NbTaTiC3 (P-3m1, no. 164), ordering with P-3m1 symmetry, 33% of pairs unlike by DFT-PBEsol → V/N 10.6 Å³/atom
MoZrLi2O6 (R3, no. 146) by MACE-MPA-0 (machine-learned potential) → V/N 11.3 Å³/atom
PdCo3 (P-3m1, no. 164) by EAM (force field) → V/N 12.2 Å³/atom
NbMoS3Se (Pm, no. 6) by GFN1-xTB (tight binding) → V/N 16.8 Å³/atom
SnSiC2 (P-4m2, no. 115) by DFT-PBE → V/N 13.2 Å³/atom
Mo10Ge3Si3 (Fmm2), -1.6% uniaxial strain along [100] by MACE-MPA-0 (machine-learned potential) → V/N 14.5 Å³/atom
Ti5Hf3N8 (P4mm, no. 99) by DFT-PBE → V/N 10.5 Å³/atom
Ti3HfSi4 (Pmmm, no. 47) by PET-OMAD-S (machine-learned potential) → V/N 14.9 Å³/atom
Ge2Si3 (R-3m) by DFT-r2SCAN → V/N 21.1 Å³/atom
barium ferroniobate (Ba2FeNbO6) (P4/mmm, no. 123), starting from the Amm2 structure by MACE-MPA-0 (machine-learned potential) → V/N 14.0 Å³/atom
Heusler SnAg2Li by DFT-PBEsol → V/N 17.6 Å³/atom; vs experimental value: volume 17.90 Å³/atom (293 K, diffraction)
Zn3MgO4 (P3m1, no. 156), [1-100] axis strained uniaxially by -0.8% by PET-OMAD-S+D3(BJ) (machine-learned potential) → V/N 11.6 Å³/atom
Sn2CuAu (P3m1, no. 156) by DFT-PBEsol → V/N 20.5 Å³/atom
Nb6W (Fmmm, no. 69) by MACE-MPA-0 (machine-learned potential) → V/N 17.9 Å³/atom
MoNb2ZrN4 (Cm, no. 8), +1% equibiaxial strain in (100) by DFT-PBE → V/N 11.2 Å³/atom
Bi3Hg (Pm-3m, no. 221) by SCAN → V/N 29.5 Å³/atom
ZrTe2 (P-3m1) by DFT (LDA) → V/N 28.3 Å³/atom
AuCuIn2Sn4 (P-3m1), -2.4% biaxial strain in the (10-10) plane by DFT-PBEsol → V/N 23.9 Å³/atom
barium metaantimonate (BaSb2O6) (P-31m, no. 162), -2.4% equibiaxial strain in (11-20) by DFT-PBEsol → V/N 15.3 Å³/atom; vs experimental value: unstrained BaSb2O6 (P-31m): volume 15.59 Å³/atom (294 K, diffraction)
hafnium(IV) oxide (HfO2) (P4_2/nmc, no. 137), +1% equibiaxial strain in (001) by PET-OMat-S (machine-learned potential) → V/N 11.4 Å³/atom; vs experimental value: unstrained HfO2 (P21/c): volume 11.53 Å³/atom (diffraction)
Sn2CGe (R3m) by PBE+D3 → V/N 20.5 Å³/atom
NiCoFe (P3m1, no. 156), [0001] axis strained uniaxially by +1.5% by MEAM (force field) → V/N 11.4 Å³/atom
rhombohedral elemental antimony by PBE+D3(BJ) → V/N 30.3 Å³/atom; vs experimental value: volume 30.14 Å³/atom (diffraction)
hexagonal molybdenum monophosphide, P = 4.5 GPa by r2SCAN+rVV10 → V/N 14.1 Å³/atom; vs experimental value: MoP (P-6m2) at ambient pressure: volume 14.35 Å³/atom (diffraction)